Computed values

Q: What does DFT (PBEsol) give for a neutral W-on-Pt antisite defect (next to 9 Pt and 3 W) in WPt5 [R32] (supercell size: 24 atoms)?
A: The DOS within ~0.4 eV of E_F is 0.889 states/eV per atom.

Task: estimate the DFT (LDA) result for Ta3B2 [P4/mbm].
Answer: DOS within ~0.4 eV of E_F 0.291 states/eV per atom

Task: estimate the DFT (r2SCAN) result for a substitutional Sn impurity at the Sb site (site 3 of 3) in Y2ZnSb4 [P-4m2] (substitution level 1/16).
Answer: DOS within ~0.4 eV of E_F 0.317 states/eV per atom

Task: estimate the AM05 result for a neutral Ta-on-W antisite (site 2 of 2) in Ti2TaW2N5 [P3m1] (40-atom cell).
Answer: DOS within ~0.4 eV of E_F 0.418 states/eV per atom

Task: estimate the DFT (r2SCAN) result for CoAg3Al4 [C222].
Answer: DOS within ~0.4 eV of E_F 0.369 states/eV per atom

Task: estimate the OFR2 result for AgZn5 [P-62m].
Answer: DOS within ~0.4 eV of E_F 0.190 states/eV per atom

Q: What does DFT (LDA) give for NiZrGeAs [P4/nmm]?
A: The DOS within ~0.4 eV of E_F is 0.642 states/eV per atom.

Task: estimate the DFT (r2SCAN) result for a substitutional Ag impurity at the Zn site (next to 1 Ca, 1 Pd and 12 Zn) in CaPdZn11 [P-1] (substitution level 1/22).
Answer: DOS within ~0.4 eV of E_F 0.315 states/eV per atom

Task: estimate the BEEF-vdW result for a neutral Sn-on-Au antisite defect (5-fold site) in Ba2Au3Sn4Ge [P-4m2] (supercell size: 30 atoms).
Answer: DOS within ~0.4 eV of E_F 0.357 states/eV per atom

Q: What does DFT (r2SCAN) give for a neutral vacancy on the O sublattice (5-fold site) in Ba2YZrO6 [C2/m] (supercell size: 30 atoms)?
A: The DOS within ~0.4 eV of E_F is 0.640 states/eV per atom.

Q: What does DFT (r2SCAN) give for a substitutional P impurity at the As site (site 4 of 4) in In5Al2N3As4 [R3m] (with 25% phosphorus)?
A: The DOS within ~0.4 eV of E_F is 0.056 states/eV per atom.

Q: What does BEEF-vdW give for a substitutional In impurity at the Mg site in BaCa2Mg [P4/mmm] (substitution level 1/8)?
A: The DOS within ~0.4 eV of E_F is 1.221 states/eV per atom.

Q: What does TASK give for W2Co3Cu3 [R32]?
A: The DOS within ~0.4 eV of E_F is 0.579 states/eV per atom.

Task: estimate the HSE03 result for Na substituting for La in LaCuO3 [R-3c] (1 in 8).
Answer: DOS within ~0.4 eV of E_F 0.194 states/eV per atom

Q: What does DFT (r2SCAN) give for BaOsBiO6 [P312]?
A: The DOS within ~0.4 eV of E_F is 0.294 states/eV per atom, the degree of spin polarisation around E_F is 87.72 % and the largest local magnetic moment (spin contribution) is 0.620 μ_B.

Q: What does hybrid DFT (HSE06) give for a substitutional In impurity at the Mo site in MoAl5 [R-3c] (substitution level 1/8)?
A: The DOS within ~0.4 eV of E_F is 0.286 states/eV per atom.

Task: estimate the SCAN+rVV10 result for Mg2Sc4Sn3Si [Amm2].
Answer: DOS within ~0.4 eV of E_F 0.450 states/eV per atom

Task: estimate the DFT (r2SCAN) result for a substitutional Sn impurity at the C site in Ge6Si3C [I-4m2] (substitution level 1/5).
Answer: DOS within ~0.4 eV of E_F 0.039 states/eV per atom

Q: What does DFT (r2SCAN) give for a substitutional Ag impurity at the Zn site (6-fold site) in Ca3PtZn8 [R-3m] (substitution level 1/32)?
A: The DOS within ~0.4 eV of E_F is 0.410 states/eV per atom.

Q: What does hybrid DFT (HSE06) give for a neutral vacancy on the Ga sublattice (site 1 of 3) in Ba2ZnIn3Ga4 [P-4m2] (supercell size: 30 atoms)?
A: The DOS within ~0.4 eV of E_F is 0.306 states/eV per atom.

Task: estimate the r2SCAN+SOC result for Nb2C [P-3m1].
Answer: DOS within ~0.4 eV of E_F 0.434 states/eV per atom

Q: What does DFT (PBEsol) give for Sb substituting for Cr (14-fold site) in Cr [Pm-3n] (1 in 32)?
A: The DOS within ~0.4 eV of E_F is 0.861 states/eV per atom.

Q: What does DFT (LDA) give for a substitutional Ag impurity at the Pt site (next to 8 Pt, 2 Sb and 2 Zn) in Pt6ZnSb [P4/mmm] (substitution level 1/24)?
A: The DOS within ~0.4 eV of E_F is 0.467 states/eV per atom.

Q: What does DFT (PBEsol) give for a substitutional As impurity at the Si site in palladium silicide (Pd2Si) [Fm-3m] (substitution level 1/8)?
A: The DOS within ~0.4 eV of E_F is 0.505 states/eV per atom.

Q: What does DFT (PBEsol) give for Mn2FeMoO6 [R3] (remark: doubtful)?
A: The DOS within ~0.4 eV of E_F is 0.620 states/eV per atom, the degree of spin polarisation around E_F is -40.38 % and the largest local magnetic moment (spin contribution) is 3.436 μ_B.
Experiment gives it an ordered moment of 4 μB (for Mn, 10 K, powder neutron diffraction).

Task: estimate the r2SCAN+D3(BJ) result for SrZnGe [P-6m2].
Answer: DOS within ~0.4 eV of E_F 0.300 states/eV per atom

Q: What does DFT (r2SCAN) give for a substitutional Ti impurity at the Hf site in HfMoGa6 [P4/mmm] (substitution level 1/4)?
A: The DOS within ~0.4 eV of E_F is 0.370 states/eV per atom.

Q: What does DFT (r2SCAN) give for a neutral Ir-on-Ga antisite in Hf5IrGa2 [Fmmm] (32-atom cell)?
A: The DOS within ~0.4 eV of E_F is 0.910 states/eV per atom.

Q: What does DFT (PBEsol) give for a substitutional Cd impurity at the Ga site in SrCuGa2Al [I-4m2] (substitution level 1/10)?
A: The DOS within ~0.4 eV of E_F is 0.378 states/eV per atom.

Q: What does DFT (r2SCAN) give for a neutral vacancy on the Sr sublattice (next to 8 Ag and 4 Si) in SrAgSi [I-4m2] (supercell size: 30 atoms)?
A: The DOS within ~0.4 eV of E_F is 0.499 states/eV per atom.

Q: What does DFT (r2SCAN) give for a substitutional Al impurity at the Si site in YAu2Si2 [I4/mmm] (substitution level 1/10)?
A: The DOS within ~0.4 eV of E_F is 0.252 states/eV per atom.

Task: estimate the DFT (r2SCAN) result for the (110) surface of NiBi2 [Pa-3] (4.6-Å-thick slab) (remark: doubtful: the average over energy may be far from the value at the Fermi level itself, and can even change the other way).
Answer: DOS within ~0.4 eV of E_F 0.531 states/eV per atom